Simulation summary

1. Pb4Mg2Se5Te (space group P-3m1): PET-OMat-S (machine-learned potential) G_VRH 24.19 GPa, VRH Young's modulus 61.87 GPa, C11 72.24 GPa, C12 28.35 GPa, C13 35.86 GPa, C33 76.88 GPa
2. La2Sn2O7 (space group Fd-3m), -3% uniaxial strain along [110]: PET-OMAD-S (machine-learned potential) elastic strain energy 7.715 meV per atom, applied uniaxial stress (σ > 0 for tension) -5.633 GPa
3. tetragonal UNiSn2 (space group P4/nmm): r2SCAN (remark: not the ground state) magnetic moment per atom 0.64 Bohr magnetons per atom
4. tetragonal MoRh4Cu (space group I422): r2SCAN reflectivity at 589 nm 62.04 %, Im(ñ) at 193 nm 2.388
5. Al3CoNi (space group P3m1): HSE06 calculated band-gap energy 0.00 eV
6. trigonal Ga6NP5 (space group P3m1), -1% (0001) biaxial strain: PBEsol V/N 18.3 Å³ per atom
7. MoPt3 (space group P63/mmc): MEAM (force field) θD from elastic constants 265.8 K
8. orthorhombic CuSbS (space group Pmn2_1): HSE06 density of states within about 0.2 eV of the Fermi energy 0.264 states/eV per atom
9. HP3-SiS2, under 1.5 GPa pressure: PET-MAD-S 1.6 (machine-learned potential) V/N 21.3 Å³ per atom; vs expt.: SiS2 (I-42d) at ambient pressure: volume 21.34 Å³/atom (diffraction)
10. tetragonal Ga3PAs2 (space group I-4m2): r2SCAN θD from elastic constants 379.3 K
11. monoclinic ScO2 (space group C2/m): HSE06+BSE lowest direct exciton binding energy 0.814 eV, photon energy of the first optically allowed exciton resonance 4.582 eV, real part of the complex refractive index at 589 nm with excitonic effects 2.208
12. orthorhombic HfZr2Rh3 (space group Immm), -0.5% (001) biaxial strain: r2SCAN calculated band-gap energy 0.00 eV
13. Bi2Au2Sn (space group P3m1): PBEsol (remark: doubtful: it relaxed to a cell whose proportions differ from the given one's by over 8%) V/N 25.8 Å³ per atom
14. tetragonal Be4HgTe5 (space group I-4m2): PBEsol incompressibility 56 GPa
15. monoclinic La4BiAs2Te (space group P2/m): r2SCAN density of states within about 0.4 eV of the Fermi energy 0.327 states/eV per atom
16. tetragonal Mn6IrCo (space group P4/mmm): MACE-MPA-0 (machine-learned potential) G_VRH 103.5 GPa, VRH Young's modulus 241.4 GPa, C11 299.2 GPa, C12 -9.31 GPa, C13 76.51 GPa, C33 198.2 GPa
17. Sc6Se5 (space group C2/m): AM05 (remark: doubtful: it includes the strain energy of another functional's geometry) E_form -1.46 eV atom⁻¹
18. triclinic C14H12N2S4 (space group P-1): rVV10 (remark: doubtful) directionally averaged hole effective mass (harmonic mean) 4.456 m₀
19. Mg2Be2ZnTe5 (space group R3m): r2SCAN lattice parameter a 3.991 Å, lattice parameter c 49.99 Å, density ρ 5.564 g cm⁻³, ⟨dNN⟩ 2.792 Å, min. Mg–1NN distance 2.909 Å, first-shell Mg bond distance (max.) 2.975 Å
20. trigonal NpAlGa (space group P3m1): PBEsol density of states within about 0.4 eV of the Fermi energy 1.574 states/eV per atom, spin polarization P close to the Fermi level 39.45 %, largest single-site spin moment (m_max) 3.186 μ_B, total energy with respect to the P6/mmm configuration with 20% unlike-atom pairs -2.453 meV per atom
21. cubic Ru6CoAl (space group Pm-3): r2SCAN density of states within about 0.2 eV of the Fermi energy 1.148 states/eV per atom, spin polarization P close to the Fermi level -0.77 %, largest single-site spin moment (m_max) 1.997 μ_B
22. Sr2CaPBi (space group P4/mmm), at 1.5 GPa: HSEsol calculated band-gap energy 0.33 eV
23. monoclinic LiFeBr2I2 (space group C2), +0.75% (001) biaxial strain: PBEsol largest single-site spin moment (m_max) 3.570 μ_B, elastic strain energy 0.174 meV per atom, mean in-plane stress (negative in compression) 0.108 GPa
24. tetragonal HgCd4Se5 (space group I-4): PET-OMAD-S (machine-learned potential) G_VRH 14.72 GPa, VRH Young's modulus 40.28 GPa, C11 67.00 GPa, C12 40.84 GPa, C13 45.63 GPa, C33 61.95 GPa
25. double perovskite Ba2FeMoO6 (space group Fm-3m), -1.6% (110) biaxial strain: r2SCAN magnetic moment per atom 0.40 Bohr magnetons per atom; vs expt.: unstrained Ba2FeMoO6 (Fm-3m): saturation moment per atom 0.36 μB (powder, SQUID magnetometry)
26. monoclinic Hf2SnSiO8 (space group P2/m): r2SCAN effective mass of electrons 0.48 m₀
27. ScAlCl6, sheet: LDA VBM depth below vacuum 8.20 eV
28. trigonal RbMgCrI6 (space group P312): r2SCAN V/N 42.7 Å³ per atom
29. rhombohedral CdCu3O4 (space group R-3m): r2SCAN density ρ 7.504 g cm⁻³, ⟨dNN⟩ 2.133 Å, lattice parameter a 3.064 Å, lattice parameter c 29.96 Å, average distance from the Cu site to its 6 nearest neighbors 2.116 Å
30. trigonal C4GeSi7 (space group P3m1): PBEsol density of states within about 0.4 eV of the Fermi energy 0.264 states/eV per atom
31. monoclinic CoAl2Sn2 (space group C2/m): HSE06 (remark: doubtful: it includes the strain energy of another functional's geometry) E_form 0.07 eV atom⁻¹
32. VSnS3Se (space group Ima2), -2% biaxial strain in the (001) plane: PBEsol V/N 21.0 Å³ per atom